When CuAl2O4 (Fd-3m) is measured, the formation enthalpy is -1823 kJ/mol, or -2.6984 eV/atom (298 K). We ran r2SCAN meta-GGA on CuAl2O4 in Fd-3m and found that its formation enthalpy is -2.51 eV/atom. When ZrCu2Cd in Fm-3m is calculated with r2SCAN meta-GGA, the ρ is 8.58 g/cm³, the formation energy with respect to competing phases is 1 meV atom⁻¹, the atomization energy per atom is 3.81 eV/atom and the N(EF) is 0.34 per eV per atom. We ran r2SCAN+rVV10 on CsYTe2 in P3m1 and found that its me* is 0.56 m_e. We ran HSE06+D3 on TlVO3 in R-3 and found that its net spin moment is 0.00 μB per atom. When BaSrTiSnO6 in Pmm2 is calculated with HSE06 hybrid DFT, the calculated band gap is 4.46 eV. We ran r2SCAN, of the electrons alone, at long wavelengths on Bi2ZrB2O8 in R-3m and found that its birefringence is 0.117 and its refraction index is 2.430. When BaN2 in C2/c is calculated with r2SCAN+D3, the frequency of the lowest-lying optic mode at the zone centre is 91 cm^-1 and the highest Γ-point phonon frequency without LO–TO splitting is 1613 cm^-1. We ran HSE06 hybrid DFT on Bi3O2SI3 in P4mm and found that its calculated band gap is 1.15 eV. We ran r2SCAN meta-GGA on AcCdSb in P63/mmc and found that its ρ is 8.26 g/cm³, its formation energy with respect to competing phases is 324 meV atom⁻¹, its atomization energy per atom is 3.07 eV/atom and its N(EF) is 0.28 per eV per atom. We ran r2SCAN meta-GGA on Ca3SiBr in P3m1 and found that its ρ is 2.38 g/cm³ and its atomization energy per atom is 3.21 eV/atom. Experimentally, In4Te3 (Pnnm) has a volume of 31.62 Å³/atom (diffraction) and a formation enthalpy of -235.5 kJ/mol, or -0.3487 eV/atom (powder, 298.15 K, bomb calorimetry of the reaction with Te to InTe). When In4Te3 in R-3m is calculated with the learned potential PET-MAD, at its own relaxed structure and not DFT's, the volume V after geometry optimisation with a machine-learned force field is 36.26 Å³/atom, the formation energy from a machine learning potential at its own optimized geometries is -0.344 eV/atom and the ΔE_MLIP vs. competing phases (all phases MLIP-relaxed) is 78 meV atom⁻¹. We ran HSE06 hybrid DFT on CaTeO3 in Pnma and found that its net spin moment is 0.00 μB per atom. We ran r2SCAN+rVV10 on RbBrF2 in R-3m and found that its formation enthalpy is -1.89 eV/atom. We ran r2SCAN, of the electrons alone on RbAuS in Cmcm and found that its refraction index is 2.039. We ran r2SCAN meta-GGA on MgCoH2 in P4/mmm and found that its maximum local magnetic moment is 0.90 μ_B, its magnetisation μ0M is 0.00 T, its absolute value of the spin polarization at EF is 0.0 % and its energy by which FM order is favored over the best competing order is -27 meV per magnetic atom. When GeCl2 in Pnma is calculated with HSE06 hybrid DFT, the calculated Eg^dir is 3.88 eV.